Computed values

When ZnGaAlO4 (R3m) is calculated with r²SCAN, the mean atomic volume is 10 Å3/atom.
We ran GGA-PBEsol on geikielite (TiMgO3) (under uniaxial strain of -1.5% in the [0001] direction) (remark: without LO-TO splitting) and found that its highest-frequency Γ mode without LO–TO splitting is 705 cm^-1. Experimentally, unstrained TiMgO3 (R-3) has a highest zone-centre phonon of 714 cm⁻¹ (powder, 293 K, Raman spectroscopy).
When GaCoMn2 (F-43m) is calculated with SevenNet-l3i5 (machine-learned potential), the heat of formation is -0.1 eV per atom.
We ran HSE on MgCu2SiS3Te (Cm) and found that its heat of formation is -0.7 eV per atom.